hexagonal Pd$_7$Al$_2$Ga$_2$ (P$\bar{6}$m2) by GGA-PBE → density 8.931 g/cm^3, mean distance to the closest neighbouring atom 2.571 Å, unit-cell edge length a 4.283 Å, lattice parameter c 10.98 Å, mean first-shell distance ⟨R⟩ for the Pd site 2.777 Å
tetragonal In$_2$O$_2$Te (I4/mmm) by r²SCAN → density 7.284 g/cm^3, mean distance to the closest neighbouring atom 2.422 Å, unit-cell edge length a 3.863 Å, lattice parameter c 11.89 Å, In-site bond length averaged over the 4 nearest neighbours 2.189 Å
tetragonal GeSe$_2$ (germanium diselenide) (P4$_2$/mnm) by GGA-PBE → density 5.224 g/cm^3, mean distance to the closest neighbouring atom 2.561 Å, unit-cell edge length a 6.202 Å, lattice parameter c 3.810 Å, Se-site bond length averaged over the 3 nearest neighbours 2.599 Å; vs observed: GeSe2 (amorphous): density = 4.16 g/cm³ (293 K)
Sc3AlN4 (R-3m) by GGA-PBEsol → density 4.333 g/cm^3, mean distance to the closest neighbouring atom 2.174 Å, unit-cell edge length a 3.097 Å, lattice parameter c 30.17 Å, Al-site bond length averaged over the 6 nearest neighbours 2.112 Å
hexagonal GaSe (gallium(II) selenide) (P6$_3$/mmc), wurtzite-type initial configuration by PBE+D3(BJ) → density 5.013 g/cm^3, mean distance to the closest neighbouring atom 2.655 Å, unit-cell edge length a 4.598 Å, lattice parameter c 5.380 Å, d$_{min}$(Ga–any atom) 2.655 Å; vs observed: GaSe (phase not stated): density = 5.03 g/cm³ (298 K)
SnCaHf2O6 (Amm2) by r²SCAN → density 7.312 g/cm^3, mean distance to the closest neighbouring atom 2.059 Å, unit-cell edge length a 8.123 Å, unit-cell parameter b 5.768 Å, lattice parameter c 5.930 Å, Ca-site bond length averaged over the 5 nearest neighbours 2.497 Å
trigonal C$_3$Si$_5$ (P3m1) by GGA-PBE → density 3.067 g/cm^3, mean distance to the closest neighbouring atom 1.972 Å, unit-cell edge length a 2.761 Å, lattice parameter c 14.47 Å, C-site bond length averaged over the 4 nearest neighbours 1.755 Å
M'-YTaO4 (P2/c) by GGA-PBEsol → density 7.645 g/cm^3, mean distance to the closest neighbouring atom 1.974 Å, unit-cell edge length a 5.100 Å, unit-cell parameter b 5.419 Å, lattice parameter c 5.284 Å, β angle of the conventional unit cell 96.69 deg; vs observed: a = 5.11, c = 5.292 Å (XRD, on the paper's own axes); YTaO4 (M' monoclinic, P2/c): density = 7.55 g/cm³ (lightly doped phosphor)
tetragonal NaCuLu$_2$O$_4$ (I$\bar{4}$m2) by GGA-PBEsol → density 8.477 g/cm^3, mean distance to the closest neighbouring atom 2.201 Å, unit-cell edge length a 4.363 Å, Cu-site bond length averaged over the 4 nearest neighbours 2.205 Å
CdZnSSe (R3m) by GGA-PBEsol → density 5.127 g/cm^3, mean distance to the closest neighbouring atom 2.437 Å, unit-cell edge length a 4.014 Å, lattice parameter c 20.11 Å, Zn-site bond length averaged over the 4 nearest neighbours 2.414 Å
BaSrHf2O6 (P4/mmm) by GGA-PBE → density 7.787 g/cm^3, mean distance to the closest neighbouring atom 2.247 Å, unit-cell edge length a 4.166 Å, lattice parameter c 8.331 Å, Sr-site bond length averaged over the 4 nearest neighbours 2.911 Å
monoclinic Mg$_2$LaTaO$_6$ (C2/m) by GGA-PBEsol → density 5.776 g/cm^3, mean distance to the closest neighbouring atom 2.008 Å, unit-cell edge length a 10.86 Å, unit-cell parameter b 5.336 Å, lattice parameter c 5.194 Å, β angle of the conventional unit cell 117.5 deg
rhombohedral ScAlO$_3$ (scandium aluminate) (R3), 50% unlike-species pairs, R3 ordering by GGA-PBEsol → density 3.969 g/cm^3, mean distance to the closest neighbouring atom 1.932 Å, unit-cell edge length a 5.053 Å, lattice parameter c 27.23 Å; vs observed: ScAlO3 (perovskite, Pnma): density = 4.28 g/cm³
rhombohedral Na$_2$Ga$_2$Se$_3$Te (R3m) by PBE+D3(BJ) → density 4.296 g/cm^3, mean distance to the closest neighbouring atom 2.712 Å, unit-cell edge length a 3.746 Å, lattice parameter c 52.48 Å, Na-site bond length averaged over the 4 nearest neighbours 2.963 Å
cubic ZnMgFeH$_6$ (F$\bar{4}$3m) by GGA-PBEsol → density 4.138 g/cm^3, mean distance to the closest neighbouring atom 1.692 Å, unit-cell edge length a 6.243 Å, Zn-site bond length averaged over the 12 nearest neighbours 2.207 Å
AgBiS2 (R-3m) by GGA-PBEsol → density 5.655 g/cm^3, mean distance to the closest neighbouring atom 2.432 Å, unit-cell edge length a 4.131 Å, lattice parameter c 22.71 Å, mean first-shell distance ⟨R⟩ for the S site 2.308 Å; vs observed: AgBiS2 (matildite, P-3m1): density = 6.9 g/cm³ (measured density)
rhombohedral LiNbO$_3$ (LN) (R$\bar{3}$c) by GGA-PBEsol → density 5.205 g/cm^3, mean distance to the closest neighbouring atom 1.870 Å, unit-cell edge length a 5.190 Å, lattice parameter c 12.13 Å, Nb-site bond length averaged over the 3 nearest neighbours 1.849 Å; vs observed: a = 5.138, c = 13.499 Å (diffraction); LiNbO3 (R3c): density = 4.65 g/cm³ (congruent composition)
RuCo2PtSi4 (R-3m) by GGA-PBE → density 8.714 g/cm^3, mean distance to the closest neighbouring atom 2.457 Å, unit-cell edge length a 4.002 Å, lattice parameter c 21.69 Å, Pt-site bond length averaged over the 8 nearest neighbours 2.602 Å
cubic Hf$_4$CN$_3$ (Pm$\bar{3}$m), +0.5% biaxial strain parallel to (001) by r²SCAN → density 13.51 g/cm^3, mean distance to the closest neighbouring atom 2.266 Å, minimum distance from N to its nearest neighbors 2.266 Å, longest N bond length in the first coordination shell 2.282 Å, ε$_{zz}$ (z normal to the (001) plane) -0.205 %
orthorhombic LiNa$_5$S$_6$ (Amm2) by LDA → density 2.184 g/cm^3, mean distance to the closest neighbouring atom 2.444 Å, unit-cell edge length a 5.155 Å, unit-cell parameter b 12.71 Å, lattice parameter c 7.294 Å, Li-site bond length averaged over the 6 nearest neighbours 2.640 Å
RuPd2NiSi8 (Cm) by GGA-PBE → density 5.437 g/cm^3, mean distance to the closest neighbouring atom 2.407 Å, unit-cell edge length a 13.27 Å, unit-cell parameter b 3.962 Å, lattice parameter c 7.023 Å, β angle of the conventional unit cell 98.94 deg
In3P2As (P3m1) by LDA → density 5.210 g/cm^3, mean distance to the closest neighbouring atom 2.536 Å, unit-cell edge length a 4.166 Å, lattice parameter c 10.21 Å, In-site bond length averaged over the 4 nearest neighbours 2.552 Å
cubic SnS$_2$ (tin(IV) sulfide) (Fd$\bar{3}$m), -1% strain applied along the [110] axis by r²SCAN → density 4.298 g/cm^3, mean distance to the closest neighbouring atom 2.572 Å, minimum distance from S to its nearest neighbors 2.569 Å, longest S bond length in the first coordination shell 2.582 Å, mean transverse normal strain 0.217 %; vs observed: unstrained SnS2 (P-3m1): density = 4.5 g/cm³ (288 to 298 K)
tetragonal CoFePtNi$_9$ (P4mm) by GGA-PBE → density 10.17 g/cm^3, mean distance to the closest neighbouring atom 2.484 Å, unit-cell edge length a 3.582 Å, lattice parameter c 10.67 Å, Co-site bond length averaged over the 12 nearest neighbours 2.497 Å